Computed values

Crystal, Space group, Case, experiment, Functional, Remark, Theoretical bandgap energy [eV]
Ba2SnSTe2Se, Immm, -, -, DFT-r2SCAN, -, 0.00
SrGaBi2, P4/mmm, -, -, DFT-r2SCAN, -, 0.00
CaMgSb, I4/mmm, -3% uniaxial strain along [001], -, DFT-HSE06, -, 0.00
Zn6SSe2Te3, Amm2, -, -, DFT-HSE06, -, 1.87
La4AgS7, C2/m, -, -, DFT-HSE06, -, 0.00
C5FeO5, C2/c, at 6 GPa, -, DD-r2SCANH, -, 6.08
Mn2Al, I4/mmm, -1% biaxial strain in the (110) plane, -, DFT-HSE06, -, 0.00
C10H8N2, P21/c, pressurized to 1.5 GPa, -, HSE06+D3, -, 4.04
UAu2, Cmmm, -, -, r2SCAN-L, -, 0.00
NiAg, Pmma, -, -, HISS, -, 0.00
RuAg2O2F4, C2/m, "-3% equibiaxial strain in (010), other strain components zero", -, DFT-HSE06, -, 1.91
Ni2AgS4, P2/m, pressurized to 6 GPa, -, DFT-HSE06, -, 0.00
HgIn4Sb4Te, R3m, -, -, r2SCAN+D3(BJ), -, 0.00
CsRbO2, C2/c, -, -, DFT (LDA), -, 1.79
PbH4, C2/c, -, -, PBEsol+D3(BJ), -, 4.05
Mg8SeTe7, Fmm2, +1.5% biaxial strain in the (100) plane, -, DD-RSH-CAM, -, 3.33
kesterite Cu2ZnSiS4, I-4, same cell size and shape as Cu2ZnGeS4, "unstrained Cu2ZnSiS4 (phase not stated): optical gap = 3.25 eV (300 K, unpolarized, absorption)", HSE12s, -, 3.15
Zr4Te5S, C2/m, -, -, BEEF-vdW, -, 0.00
scheelite-type CaWO4, -, +2.25% shear deformation between [110] and [001], -, SCAN, -, 4.54
hexagonal LiO, P63/mmc, uniaxial [1-100] strain of -1.5%, "unstrained LiO (P63/mmc): optical gap = 3.0 eV (powder, 295 K, UV/Vis diffuse reflectance)", AM05, -, 2.30
GaB2As3, P63mc, -, -, DFT-HSE06, -, 0.59
MgTiO3, R-3, R-3 order with 62% unlike pairs, "MgTiO3 (geikielite, R-3): band gap = 3.7 eV", DFT-PBEsol, -, 3.01
C32H16B2Co2O8, P-1, uniaxial [100] strain of +2.4%, -, DFT-HSE06, -, 2.71
TaTi3O8, R-3, -, -, DFT-r2SCAN, -, 0.00
ZnNiO2, Pmmm, -, -, CAM-B3LYP, -, 6.42
V2FeIr9, P4/mmm, -, -, DFT-r2SCAN, not the ground state, 0.00
WMoRuNi, Pmm2, uniaxial [010] strain of -1.6%, -, rSCAN, -, 0.00
SrSbAsO6, P312, +3% shear deformation between [1-100] and [0001], -, DD-RSH-CAM, -, 6.90
NiBr2, Pa-3, -, NiBr2 (phase not stated): band gap = 3.5 eV (charge-transfer gap), DFT (LDA), not the ground state; doubtful, 0.00
C4H9NO4Se, Pc, "biaxial ε∥ = +0.8%, (001) plane", -, DD-r2SCANH, -, 7.27
Pb6CdSTe6, R3m, "biaxial ε∥ = -0.5%, (0001) plane", -, DFT-PBEsol, -, 0.40
L12 TiPd3, Pm-3m, "-3.6% strain along [111], no Poisson relaxation", -, rMS-RPBEl, -, 0.00